DFT results

At the DFT-LDA level, Si3As4 (space group P-43m) (on the lattice of Ge3As4) shows a calculated VBM–CBM gap of 0.36 eV.
According to DFT (PBEsol), ordered W₀.₅Mo₀.₅Ru₃ (space group P6̄m2, hexagonal) ((0001) plane strained biaxially by +3%, remaining dimensions unchanged) has a calculated VBM–CBM gap of 0.00 eV.
At the LDA (VWN) level, FeNiPtRe (space group Pmmm, orthorhombic) (remark: not the ground state) shows a calculated VBM–CBM gap of 0.00 eV.
According to HSE06@PBE, HfSi3O8 (space group R3m) has a calculated VBM–CBM gap of 6.17 eV.
At the HSE06@PBE level, BaO₆SnZr₂ (space group Pmm2, orthorhombic) ((010) plane strained biaxially by -3.6%, remaining dimensions unchanged) shows a calculated VBM–CBM gap of 4.16 eV.
At the DFT (PBEsol) level, perovskite-type BGdRh₃ (uniaxial strain ε = -2.4% along [001]) shows a calculated VBM–CBM gap of 0.00 eV. Experiment gives unstrained BGdRh3 (Pm-3m) a band gap of 0 eV (metallic, no gap).
According to rev-vdW-DF2, CdPbSSe (space group R3m, rhombohedral) (-1.5% (0001) biaxial strain) has a calculated VBM–CBM gap of 0.62 eV.
According to r2SCAN+rVV10, ZnSnO3 (space group C2/m) (+4.5% uniaxial strain along [001], other dimensions held) has a calculated VBM–CBM gap of 1.06 eV. In the lab, ZnSnO3 (phase not stated) shows a band gap of 3.5 eV (1e+20 carriers per cm³).
According to PBE0@PBE, ordered Ga₀.₂₅Al₀.₇₅P (space group Cc, monoclinic) has a calculated VBM–CBM gap of 2.92 eV.
At the HSE06@PBE level, InGa3S4 (space group P3m1) (-1.5% uniaxial strain along [1-100]) shows a calculated VBM–CBM gap of 2.10 eV.
According to GW (G₀W₀@PBE), ordered W₀.₅Mo₀.₅S₂ (space group P6̄m2, hexagonal) has a calculated VBM–CBM gap of 1.28 eV. In experiments on W0.5Mo0.5S2 (alloy, P63/mmc), the band gap is 1.4 eV (photoluminescence at ambient conditions).
According to revPBE, a nanosheet of NbS₂Se₂W (in-plane strain: +4.5%, biaxial) has a calculated VBM–CBM gap of 0.00 eV.
According to DFT (PBEsol), Ge₃HfO₈ (space group Cmmm, orthorhombic) ((001) plane strained biaxially by -3.6%, remaining dimensions unchanged) has a calculated VBM–CBM gap of 2.60 eV.
At the hybrid DFT (HSE06) level, a nanosheet of Br₄NaSb (keeping the AgSbBr₄ lattice) shows a calculated VBM–CBM gap of 2.80 eV.
According to HSE06@PBE, wurtzite aluminum antimonide ((0001) plane strained biaxially by +2.4%, remaining dimensions unchanged) has a calculated VBM–CBM gap of 1.25 eV. Measurements on unstrained AlSb (F-43m) find a band gap of 1.6 eV.
At the HSEsol level, HfTi3O8 (space group Pm) (+2% biaxial strain in the (001) plane) shows a calculated VBM–CBM gap of 4.23 eV.
According to PBE+SOC, selenium (space group Pm3̄m, cubic) (+2.4% (001) biaxial strain) has a calculated VBM–CBM gap of 0.00 eV. When unstrained Se (hexagonal tellurium structure) is measured, the band gap is 1.8 eV (298 K).
According to LDA+U, CuInO₄Sn (space group Pmc2₁, orthorhombic) has a calculated VBM–CBM gap of 0.00 eV.
At the GW (G₀W₀@PBE) level, Li5PS4Cl2 (space group Amm2) shows a calculated VBM–CBM gap of 4.69 eV.
According to HSE06@PBE, β-Mg2P2O7 (space group C2/m) has a calculated VBM–CBM gap of 7.46 eV.
At the vdW-DF-cx level, TaWCrC (space group P-3m1) (-1.2% uniaxial strain along [0001]) shows a calculated VBM–CBM gap of 0.00 eV.
At the PBE0 level, BN₄Sc₃ (space group Pm, monoclinic) shows a calculated VBM–CBM gap of 2.27 eV.
At the SCAN level, η-AuSn4 (space group Ccce) shows a calculated VBM–CBM gap of 0.00 eV.
At the rSCAN level, CoO₆RuV₂ (space group R3, rhombohedral) (+2% (0001) biaxial strain) shows a calculated VBM–CBM gap of 0.00 eV.